DFT results

## NiO2 (space group I41/amd)
r²SCAN+U results
shear modulus: 40 GPa
Young's modulus: 110 GPa

## RbVMoO6 (space group Pnma)
DFT (r2SCAN) results
volume: 15.2 Å³/atom

## CeBiHf6Si8O32 (space group I-4)
DFT (r2SCAN) results
bulk modulus: 213 GPa

## N7Sc5Ti4 (space group C2/m)
DFT (LDA) results
bulk modulus: 203 GPa

## As15Ga15MnSe (space group Cm)
DFT (r2SCAN) results
formation energy: -0.32 eV/atom

## Cs2MgSi4Te8 (space group I-42m)
DFT (r2SCAN) results
density: 3.66 g/cm³
energy above competing phases: 67 meV/atom
cohesive energy: 3.15 eV/atom

## Al2Cu2NbTa (010) (space group Amm2)
DFT (r2SCAN) results
work function: 4.52 eV

## AlBaO6SrTa (space group P4/nmm)
an optimally tuned hybrid (PBE-based) results
tuned share of exact exchange at short range: 25.9 %
spread of the Wannier function that it's tuned on: 1.56 Å²

## GeS2 (space group R-3m)
r²SCAN+rVV10 results
volume: 24.4 Å³/atom
experiment: GeS2 (I-42d): volume 22.88 Å³/atom (diffraction)

## Nb4S (001) (space group P4/nmm)
r²SCAN+D4 results
work function: 4.17 eV

## C2Hf3Pb2 (space group P-3m1)
DFT (r2SCAN) results
mean surface energy of the equilibrium shape: 0.32 J/m²
share of the equilibrium shape on its main form of face: 82 %
flatness of the equilibrium shape: 9.89
elongation of the equilibrium shape: 1
sphericity of the equilibrium shape: 0.43

## Ga3In8MgN8Ni28 (space group Pm)
revTPSS results
formation energy: -0.12 eV/atom